First-principles data

| crystal | symmetry | system | observed | theory | V/N [A^3/atom] |
|---|---|---|---|---|---|
| PdHf2O5 | P-1 | NSP calculation | - | DFT-r2SCAN | 12 |
| ordered TiGe0.5Si0.5 | P2_1/m | - | - | DFT-r2SCAN | 15 |
| TiZnSn6 | P-3 | - | - | DFT-r2SCAN | 30 |
| Mg3MnFe4Mo4O16 | C2/m | - | - | r²SCAN+U | 11 |
| AlNbMoO7 | P-3m1 | - | - | r²SCAN+rVV10 | 14 |
| Zn3FeO4 | Cm | - | - | r²SCAN+U | 12 |
| Y2NiBi4 | P-4m2 | - | - | r²SCAN+rVV10 | 27 |
| GeS3 | C2 | - | - | r²SCAN+rVV10 | 24 |
| LiNi2O(PO4) | Cc | - | - | r²SCAN+U | 10 |
| MgSc2WTe6 | P1 | - | - | r²SCAN+rVV10 | 28 |
| RbK3(SeS)(CO3) | P3m1 | - | - | DFT-r2SCAN | 24 |
| InSn3Sb | C2/m | - | - | r²SCAN+rVV10 | 35 |
| LaAlO3 | C2/c | - | LaAlO3 (Pm-3m): volume = 11.11 Å³/atom (diffraction) | DFT-r2SCAN | 15 |
| LaAu3Zn5 | P4/nmm | NSP calculation | - | DFT-r2SCAN | 18 |
| AlPS4 | I222 | - | AlPS4 (P222): volume = 23.99 Å³/atom (diffraction) | r²SCAN+rVV10 | 24 |
| LiFeCr4S8 | P-1 | - | - | DFT-r2SCAN | 17 |
| CrTe | P4/nmm | - | CrTe (P63/mmc): volume = 21.31 Å³/atom (diffraction) | r²SCAN+rVV10 | 29 |
| BaMo2O6 | P2_12_12_1 | - | - | DFT-r2SCAN | 14 |
| Mn2FeGa7N10 | P-4m2 | - | - | DFT-PBEsol | 11 |
| BTe2O4F3 | Pc | - | - | HSE06+D3 | 14 |
| Pd3Tl | P6_3/mmc | - | Pd3Tl (I4/mmm): volume = 16.11 Å³/atom (diffraction) | DFT (LDA) | 16 |
| InGa3Te8Cl12 | R32 | - | - | r²SCAN+rVV10 | 32 |
| LaTiAg6 | Pmm2 | - | - | DFT-r2SCAN | 20 |
| NbMoO4 | I4_1md | - | - | r²SCAN+U | 12 |
| beta-Ag2CdI4 | I-42m | - | - | r²SCAN+rVV10 | 37 |
| CaSc2O4 | C2/m | - | CaSc2O4 (Pnma): volume = 12.20 Å³/atom (diffraction) | DFT-r2SCAN | 12 |
| Ba2MnF7 | Immm | - | - | r²SCAN+U | 18 |
| Fe3Ga4Al3 | Im-3m | - | - | DFT-r2SCAN | 15 |
| IrMoO5 | P-1 | - | - | r²SCAN+rVV10 | 11 |
| TlCuF3 | I4/mcm | - | - | DFT-r2SCAN | 14 |
| NiAl2ZrN4 | Pc | - | - | DFT-r2SCAN | 11 |
| Ba3Tc2O7 | I4/mmm | - | - | DFT-r2SCAN | 15 |